| formula | space group | system | theory | remark | result | expt. |
|---|---|---|---|---|---|---|
| Li2LaIn | Fm-3m | - | MACE-MPA-0 (machine-learned potential) | - | shear modulus (Hill average) 36.70 GPa; Young's modulus (Hill average) 89.03 GPa; elastic constant C11 101.1 GPa; elastic constant C12 26.95 GPa; elastic constant C44 36.45 GPa; Poisson's ratio (Hill average) 0.213 | - |
| HfIN | - | 2D slab, both in-plane lattice constants changed by -1% | DFT (PBEsol) | - | mean distance to the nearest neighbour 2.436 Å; height between the outermost atoms 6.942 Å; shortest distance from I to its first shell of neighbours 3.034 Å; longest distance from I to its first shell of neighbours 3.634 Å | - |
| CdSSeZn | P3m1 | (0001)-plane biaxial strain: -0.75% | Stillinger-Weber (force field) | - | lowest optical phonon at the zone centre (negative if imaginary) 93.84 cm⁻¹ | - |
| In3Al4P3As4 | R3m | - | DFT (LDA) | doubtful: it includes the strain energy of another functional's geometry | formation energy -0.37 eV per atom | - |
| LiNbO3-type LiO3Ta | - | - | DFT (PBE) | - | static dielectric constant 43.4 | static permittivity 43.4 (congruent, 48.5% Li/(Li+Ta), bulk) |
| GeSb2SnTe5 | Cm | uniaxially strained by -1% along [001] | DFT (PBE) | - | volume 32.9 Å³ per atom | - |
| GeHfO6Zn2 | R3 | - | SevenNet-l3i5 (machine-learned potential) | - | lowest optical phonon at the zone centre (negative if imaginary) 74.64 cm⁻¹ | - |
| 2H-LiNbS2 | P63/mmc | -3.6% uniaxial strain along [11-20] | CHGNet 0.3.0 (machine-learned potential) | - | energy relative to the unstrained cell 4.528 meV/atom; uniaxial stress, positive in tension -2.751 GPa | - |
| ReS2SnTe2 | P-6m2 | - | DFT (PBE) | - | density of states within about 0.2 eV of the Fermi level 0.556 states/eV per atom; spin polarisation near the Fermi level 6.55 %; largest spin moment on one atom 0.191 μB | - |
| Mn3Na2O8V | R-3m | pressurized to 8 GPa | TPSS | - | density of states within about 0.4 eV of the Fermi level 0.473 states/eV per atom; spin polarisation near the Fermi level -1.18 %; largest spin moment on one atom 2.534 μB | - |
| BInP2 | P-4m2 | - | MS2 | - | formation energy 0.02 eV per atom | - |
| Au8CaHfSb4 | C2/m | - | DFT (PBE) | - | density of states within about 0.4 eV of the Fermi level 0.372 states/eV per atom | - |
| spinel N4Zr3 | - | - | DFT (r2SCAN) | - | lowest optical phonon at the zone centre (negative if imaginary) 78.30 cm⁻¹; birefringence (extraordinary less ordinary index) 0.000 | - |
| CuCdZnO3 | Imm2 | - | DFT (PBE) | - | density 6.062 g/cm³; mean distance to the nearest neighbour 2.033 Å; lattice constant a 3.587 Å; lattice constant b 3.632 Å; lattice constant c 12.17 Å; mean distance from the Cu site to its 4 nearest neighbours 1.958 Å | - |
| YTaO4 | P-4m2 | - | DFT (PBE) | - | hole mass (harmonic mean over directions) 1.494 m_e | - |
| LiNaO8Zr4 | F-43m | - | PET-OMat-S (machine-learned potential) | without LO-TO splitting | highest zone-center phonon frequency 545 cm⁻¹ | - |
| CaCdAsI | Pmm2 | +3% uniaxial strain along [001] | DFT (PBE) | - | calculated smallest direct gap 1.392 eV | - |
| MoSSnTe3 | P3m1 | using the TiMoSTe3 cell parameters | rev-vdW-DF2 | - | mean distance to the nearest neighbour 2.756 Å; mean distance from the Sn site to its 3 nearest neighbours 2.579 Å | - |
| Ge5Si | Imm2 | +1% biaxial strain in the (001) plane | DFT (r2SCAN) | - | lowest optical phonon at the zone centre (negative if imaginary) 83.02 cm⁻¹ | - |
| LaIr3 | R-3m | at 8 GPa | PET-OMat-S (machine-learned potential) | - | volume 18.1 Å³ per atom | - |
| AlCaF6Li (LiCAF) | - | (0001)-plane biaxial strain: +0.75% | DFT (PBEsol) | - | strain normal to the (0001) plane -0.736 % | - |
| Br3Cl3Cs2Pb2 | P-4m2 | pressurized to 4 GPa | DFT (PBEsol) | - | calculated band gap 1.24 eV | CsPbBr1.5Cl1.5 (alloy, Pnma) at ambient pressure: band gap 2.72 eV |
| pyrochlore Hf2O7Y2 | Fd-3m | (001)-plane biaxial strain: -1% | DFT (PBEsol) | - | density 7.771 g/cm³; mean distance to the nearest neighbour 2.100 Å; shortest distance from Y to its first shell of neighbours 2.239 Å; longest distance from Y to its first shell of neighbours 2.470 Å; strain normal to the (001) plane 0.682 % | - |
| Ba2CaO6Te | I4/m | - | HSE06@PBE | - | calculated smallest direct gap 5.161 eV | - |
| BrK3Mo2O7 | P63/mmc | - | DFT (PBEsol) | - | hole mass (harmonic mean over directions) 6.997 m_e | - |
| MgCd4O5 | R3m | - | DFT (PBE) | - | volume 16.1 Å³ per atom | - |
| AlAs2Ga | P3m1 | (0001)-plane biaxial strain: -0.8% | PET-OMat-S (machine-learned potential) | - | volume 23.4 Å³ per atom | - |
| BrLi | P63/mmc | - | DFT (PBE) | doubtful | hole mass (harmonic mean over directions) 1.556 m_e | - |
| O6P2Zn | C2/c | +4.5% shear, axes [001] and [010] | SevenNet-0+D3(BJ) (machine-learned potential) | - | energy relative to the unstrained cell 3.419 meV/atom; shear stress 2.100 GPa | - |
| O4SiTi | P63mc | (0001)-plane biaxial strain: +1% | revPBE | - | calculated band gap 4.08 eV | - |
| W7Co | Im-3m | - | DFT (PBE) | - | formation energy 0.11 eV per atom | - |
| As2Cl2Na3V | Fmm2 | pressurized to 2 GPa | DFT (PBE) | doubtful | mean electron effective mass 2.78 electron masses | - |